revTPSS run on tetragonal Al2 Co2 Ir1 Pt1 Ti2 (#115) (remark: doubtful: it includes the strain energy of another functional's geometry) finished: enthalpy of formation = -0.80 eV per atom
HSE06 run on CsNa2H3 (Immm), neutral H vacancy (4-fold site), 30-atom cell, from the pure elements (remark: doubtful: it includes the strain energy of another functional's geometry) finished: formation enthalpy = 1.00 eV
TASK run on SrMgGe3 (Cmcm), (001) surface, 4.0 Å film (remark: doubtful) finished: mean density of states in a window of roughly ±0.2 eV centred on E_F = 0.365 states/eV per atom
r²SCAN+rVV10 run on monoclinic Al6 Co2 Ni3 Pt1 (#10), (100)-oriented surface, 18.3 Å thick layer finished: net magnetic moment μ = 0.17 Bohr magnetons per atom
PBEsol run on tetragonal Ir1 Ti2 V2 (#139), (110)-oriented surface, 4.3 Å thick layer finished: WF = 4.38 eV
PBEsol+DMFT run on orthorhombic Mo1 O3 Y1 (#62), (100)-oriented surface, 8.8 Å thick layer (remark: not the ground state) finished: maximum dynamically screened moment of a d shell in the paramagnetic state = 2.648 μ_B, max. instantaneous d moment = 2.849 μ_B
rVV10 run on rhombohedral Ni1 O2 (#166), two-dimensional structure, 2-layer finished: conduction-band effective mass = 0.94 mₑ
HSE06 run on tetragonal Au4 Ga1 Sr2 Zn3 (#115), neutral Zn-on-Au antisite (site 1 of 3), 30-atom cell, μ_i = μ_i(pure element) (remark: doubtful: it includes the strain energy of another functional's geometry) finished: formation enthalpy = 0.65 eV
BEEF-vdW run on SrCu3Ge2 (C2/m), (100) surface, 14.2 Å film (remark: doubtful: it includes the strain energy of another functional's geometry) finished: surface energy γ = 0.94 J m⁻²
BLYP run on scheelite-type BaMoO4, Zr substitutional on Mo, 1/4 substitution finished: total spin magnetic moment of the cell = 2 μ_B, maximum spin magnetic moment on a single atom = 0.723 μ_B
HSEsol run on triclinic Nb1 Re1 S4 (#2) (remark: doubtful) finished: theoretical minimum vertical band gap = 0.350 eV; vs measured: Nb1 Re1 S4 (alloy, P-6m2): optical gap 1.03 eV (1 layer, FTIR absorption onset)
PBEsol run on tetragonal Cu1 Ni1 Ru2 (#123), (110)-oriented surface, 9.0 Å thick layer finished: surface energy γ = 2.76 J m⁻²
HSE06 run on orthorhombic Au3 Mn2 (#69), neutral missing Mn atom, 30-atom supercell finished: mean density of states in a window of roughly ±0.4 eV centred on E_F = 0.287 states/eV per atom, spin polarisation of the electronic states near the Fermi level = 0.39 %, total spin magnetic moment of the cell = 4.607 μ_B, maximum spin magnetic moment on a single atom = 4.492 μ_B
r2SCAN run on Ba2AuSe (Pmmn) finished: lowest zone-center optical phonon frequency (negative if imaginary) = 34.97 cm^-1
r2SCAN run on Si3Ge4 (C2/m) finished: enthalpy of formation = 0.01 eV per atom
MACE-MPA-0 (machine-learned potential) run on cubic Al12 Cr1 (#204) finished: arithmetic mean of the Voigt and Reuss shear moduli = 41.06 GPa, Young's modulus E in the Hill approximation = 105.5 GPa, C11 = 131.1 GPa, C12 = 56.82 GPa, C44 = 43.90 GPa, Hill-averaged Poisson ratio = 0.284
r2SCAN run on delafossite CuAlO2 (#166), Sb substitutional on Cu, 1/13 substitution finished: ΔE_sub = 1.36 eV
HSE06 run on rhombohedral Mg5 Zn1 (#155), Al substitutional on Zn, 1/8 substitution finished: mean density of states in a window of roughly ±0.4 eV centred on E_F = 0.300 states/eV per atom
HSE06 run on monoclinic As4 Pd3 Pt1 Zr3 (#8) finished: energy of mixing ΔE_mix (reference states: Zr3Pt4As4 and Zr3Pd4As4, both in space group I-42m) = -0.243 meV/atom
PBEsol run on Fe3PtNi8 (P2/m), neutral Pt-on-Ni antisite (site 5 of 5), 24-atom cell, from the pure elements finished: formation enthalpy = 0.08 eV
HSE06 run on tetragonal In1 Sn3 (#139), (100)-oriented surface, 7.0 Å thick layer (remark: doubtful) finished: mean density of states in a window of roughly ±0.2 eV centred on E_F = 0.574 states/eV per atom
PBEsol+SOC run on kyanite (Al2SiO5) (P-1), In substituting for Si (site 1 of 2), 1 in 4 finished: total spin magnetic moment of the cell = 1 μ_B, maximum spin magnetic moment on a single atom = 0.367 μ_B, max. abs. orbital moment on a single atom = 0.001 μ_B
BEEF-vdW run on rhombohedral Al1 Ca1 Ga1 Ir1 (#160), (11-20)-oriented surface, 17.1 Å thick layer finished: WF = 4.22 eV
HSEsol run on orthorhombic In2 Mg1 Rh1 (#63), (001)-oriented surface, 4.2 Å thick layer finished: theoretical VBM–CBM gap = 0.00 eV
r2SCAN run on Ca4Mg3 (R-3), (10-10) surface, 8.6 Å film finished: WF = 3.04 eV
PBEsol run on orthorhombic F6 O1 Sn4 (#19), (001)-oriented surface, 8.0 Å thick layer finished: conduction band minimum below the vacuum level = 2.20 eV
HSE12 run on RhPt2Ga2 (P-3m1), (10-11) surface, 8.8 Å film finished: theoretical VBM–CBM gap = 0.00 eV
r2SCAN run on cubic perovskite SrFeO3 (#221), Zn substitutional on Fe, 1/8 substitution (remark: doubtful) finished: ΔE_sub = 1.54 eV
HSE06 run on monoclinic Ca1 I4 Li2 (#12), (010)-oriented surface, 11.4 Å thick layer finished: conduction band minimum below the vacuum level = 2.17 eV
r²SCAN+SOC run on TiTa3W2N6 (P3m1), P substituting for N (site 4 of 6), 16.7% P finished: mean density of states in a window of roughly ±0.4 eV centred on E_F = 0.303 states/eV per atom, total spin magnetic moment of the cell = 0.682 μ_B, maximum spin magnetic moment on a single atom = 0.475 μ_B, max. abs. orbital moment on a single atom = 0.019 μ_B
PBEsol run on monoclinic S1 Se2 Zn3 (#9), (010)-oriented surface, 17.6 Å thick layer finished: conduction band minimum below the vacuum level = 3.99 eV
HSE06 run on orthorhombic ordered CsMgZn3As2.5P0.5 (#42) finished: theoretical VBM–CBM gap = 1.00 eV